Calculated properties

VMnN [I41md] was studied in CHGNet 0.3.0 (machine-learned potential), where its volume equals 10 Å³/atom. Within PET-OMat-S (machine-learned potential), CRe2SiY [Cmcm] is found to have a volume of 16 Å³/atom. SnSeO5 [Pnma] was studied in SevenNet-l3i5 (machine-learned potential), where its volume equals 17 Å³/atom. Within GGA-PBE, O6PbSrTi2 [I4mm] is found to have a volume of 13 Å³/atom. Within GGA-PBEsol, ScGaAl2N4 [P3m1] is found to have a volume of 12 Å³/atom. Within MACE-MPA-0 (machine-learned potential), Bi2FeIrO6 [P4mm] is found to have a volume of 14 Å³/atom. rock-salt AlN was studied in GGA-PBE, where its volume equals 8 Å³/atom. In experiments on AlN (P63mc), the volume is 10.43 Å³/atom (diffraction). Within GGA-PBE, Au2O3 [Fdd2] is found to have a volume of 14 Å³/atom. In the lab, Au2O3 (Fdd2) shows a volume of 12.95 Å³/atom (diffraction). SSeSn2 [R-3m] was studied in GGA-PBEsol, where its volume equals 25 Å³/atom. Within SevenNet-l3i5 (machine-learned potential), Pd2Pt [Fmmm] is found to have a volume of 15 Å³/atom. Within r²SCAN, Si3Ti3V2 [P63/mcm] ((10-10)-plane biaxial strain: +1.5%) is found to have a volume of 15 Å³/atom. FKN2W [P4/mmm] was studied in r²SCAN, where its volume equals 13 Å³/atom. Within MEAM (force field), CoCu3 [Cmmm] is found to have a volume of 12 Å³/atom. Within GGA-PBEsol, V2SiN [P4/mmm] (remark: not the ground state) is found to have a volume of 11 Å³/atom. Within GGA-PBE, WSiC2 [P63mc] (-2% biaxial strain in the (0001) plane) is found to have a volume of 11 Å³/atom. Within GGA-PBE, NiFe [Pm-3m] is found to have a volume of 12 Å³/atom. Measurements on NiFe (P4/mmm) find a volume of 11.49 Å³/atom (diffraction). ilmenite-type LiNbO3 [R-3] was studied in GGA-PBE, where its volume equals 11 Å³/atom. Experiment gives it a volume of 11.26 Å³/atom (diffraction). Within r²SCAN, HV2 [I41/amd] ((001)-plane biaxial strain: -1%) is found to have a volume of 9 Å³/atom. SrZrPd2Bi2 [R3m] was studied in GGA-PBEsol, where its volume equals 25 Å³/atom. BaSrTi2O6 [P4mm] (+1% biaxial strain in the (110) plane) was studied in PET-OMAD-S (machine-learned potential), where its volume equals 12 Å³/atom. CdO8W2Zn [P2] ((100)-plane biaxial strain: -1.5%) was studied in PET-OMat-S (machine-learned potential), where its volume equals 12 Å³/atom. NiW [P4/mmm] was studied in r²SCAN, where its volume equals 13 Å³/atom. CSn [P63mc] was studied in GGA-PBE, where its volume equals 17 Å³/atom. Within PET-OMat-S (machine-learned potential), Na3O4V [I-42m] (under 4 GPa pressure) is found to have a volume of 14 Å³/atom. Within r²SCAN, MnS [Cmc21] is found to have a volume of 21 Å³/atom. In the lab, MnS (F-43m) shows a volume of 21.95 Å³/atom (diffraction). BaO2Sn [P4mm] ((001)-plane biaxial strain: -0.75%) was studied in r²SCAN, where its volume equals 19 Å³/atom. Within LDA, Ce3Ga [Pm-3m] (under 1 GPa pressure) is found to have a volume of 22 Å³/atom. Within LDA, GaN is found to have a volume of 11 Å³/atom. When it is measured, the volume is 11.52 Å³/atom (diffraction). Within GGA-PBEsol, ZrTiO4 [P-4m2] is found to have a volume of 10 Å³/atom. Within PET-OMat-S (machine-learned potential), BrCl2Rb3 [P-3m1] is found to have a volume of 34 Å³/atom. L11 CuNi [R-3m] (-2.4% [1-100] uniaxial strain) was studied in GGA-PBEsol, where its volume equals 11 Å³/atom. AlN2Y [P3m1] was studied in RPBE, where its volume equals 15 Å³/atom.